Simulation summary

We ran PBEsol+U on Cu2HgSiSSe3 (space group No. 8) and found that its theoretical band-gap energy is 0.35 eV. We ran rSCAN on InGaNAs (space group No. 25) and found that its theoretical band-gap energy is 0.00 eV. We ran HSE06 hybrid DFT on ZnSbP (space group No. 160) and found that its theoretical band-gap energy is 0.00 eV. Experimentally, Bi2Te2S (R-3m) has a band gap of 0.22 eV (polycrystal, from the Seebeck coefficient against temperature). We ran M06-SX on tetradymite (Bi2Te2S) (space group R-3m) and found that its theoretical band-gap energy is 0.83 eV. Measurements on unstrained ZrRuP (hexagonal ZrRuSi type (ordered Fe2P), P-62m) find a band gap of 0 eV (a metal, no gap). We ran r2SCAN meta-GGA on hexagonal ZrRuP (+0.5% biaxial strain in the (11-20) plane) and found that its theoretical band-gap energy is 0.00 eV. When Li2HgSiSeTe3 (space group No. 1) is calculated with HSE06 hybrid DFT, the theoretical band-gap energy is 1.64 eV. When BaLuP2O8 (space group P-3m1) (+2% biaxial strain in the (0001) plane) is calculated with BEEF-vdW, the theoretical band-gap energy is 0.00 eV. Measurements on unstrained Nb2O5 (phase not stated) find a band gap of 3.4 eV (approximate). When M-Nb2O5 (space group I4/mmm) (+2% uniaxial strain along [110]) is calculated with HSE06 hybrid DFT, the theoretical band-gap energy is 3.27 eV. When TaFe6Cd (space group No. 123) is calculated with DFT (PBEsol), the theoretical band-gap energy is 0.00 eV. When Co5Al3 (space group P3m1) (on the lattice of Cu5Al3) is calculated with HISS, the theoretical band-gap energy is 0.00 eV. We ran r2SCANh on K2Fe2AlGaH12 (space group No. 5) (+3% biaxial strain in the (001) plane, other dimensions held) and found that its theoretical band-gap energy is 2.81 eV. We ran HISS on HfPdAuAl (space group No. 216) and found that its theoretical band-gap energy is 0.00 eV.